* Ta3Ge2Si in P-3m1: PET-OMAD-S (machine-learned potential) volume 17.3 Å³/atom
* Sn2GeSi in P3m1, +0.75% biaxial strain in the (0001) plane: DFT (LDA) volume 26.8 Å³/atom
* Li7AgO4 in P-43m: PBE+D3(BJ) volume 9.2 Å³/atom
* Ag10Cu2Sn3Sb in Pm, -1.6% uniaxial strain along [010]: DFT-r2SCAN volume 18.2 Å³/atom
* Pt2Si in P63/mmc: PET-OMat-S (machine-learned potential) volume 15.2 Å³/atom; vs experimental value: Pt2Si (I4/mmm): volume 15.49 Å³/atom (diffraction)
* HfZr2NbO8 in Amm2: SevenNet-l3i5 (machine-learned potential) volume 11.5 Å³/atom
* Ga2AlN2As in P3m1, +3.6% uniaxial strain along [11-20]: DFT-PBEsol volume 14.4 Å³/atom
* CdMnSeTe in R3m: PET-OMat-S (machine-learned potential) (remark: not the ground state) volume 30.7 Å³/atom
* face-centered cubic Au: DFT-r2SCAN volume 17.8 Å³/atom; vs experimental value: volume 16.88 Å³/atom (293 K, diffraction)
* ScIn2GaN4 in P3m1, at 2.5 GPa: PET-OMAD-S+D3(BJ) (machine-learned potential) volume 13.6 Å³/atom
* Ga3Al2Sb5 in C2: DFT-r2SCAN volume 29.2 Å³/atom
* wurtzite GaP in P63mc: PET-OMat-S+D3(BJ) (machine-learned potential) volume 20.2 Å³/atom; vs experimental value: GaP (F-43m): volume 20.24 Å³/atom (diffraction)
* Zn3SeTe2 in I-4m2, I-4m2 order: DFT-PBEsol volume 25.9 Å³/atom
* GaNbCGe in R3m: PET-MAD-S 1.6 (machine-learned potential) (remark: doubtful: it relaxed to a cell whose proportions differ from the given one's by over 8%) volume 17.6 Å³/atom
* TaMo3S8 in P-6m2, +3% biaxial strain in the (0001) plane: PBE+D3(BJ) volume 18.6 Å³/atom
* Sr3Ti2ZrO9 in P4/mmm: rigid-ion Morse (force field) volume 12.9 Å³/atom
* Sc2GeSiO7 in Cm: DFT (LDA) volume 11.6 Å³/atom
* simple cubic Si, at 5 GPa: DFT-r2SCAN volume 15.4 Å³/atom; vs experimental value: Si (Fd-3m) at ambient pressure: volume 20.02 Å³/atom (298 K, diffraction)
* MoSiC2 in P-4m2: DFT-PBEsol volume 11.6 Å³/atom
* ErCo3C4 in P6_3/m: DFT-PBE volume 10.2 Å³/atom
* In3GaSe3S in P3m1, +1.5% biaxial strain in the (0001) plane: SevenNet-l3i5+D3(BJ) (machine-learned potential) volume 28.2 Å³/atom
* CdMnS2 in P3m1: SevenNet-l3i5 (machine-learned potential) (remark: not the ground state) volume 24.2 Å³/atom
* rock-salt InAs in Fm-3m: DFT-PBEsol volume 22.5 Å³/atom; vs experimental value: InAs (F-43m): volume 27.79 Å³/atom (diffraction)
* NiAs-type MoN in P6_3/mmc, +1.5% biaxial strain in the (0001) plane: PET-OMat-S (machine-learned potential) volume 10.3 Å³/atom; vs experimental value: unstrained MoN (P63mc): volume 10.01 Å³/atom (diffraction)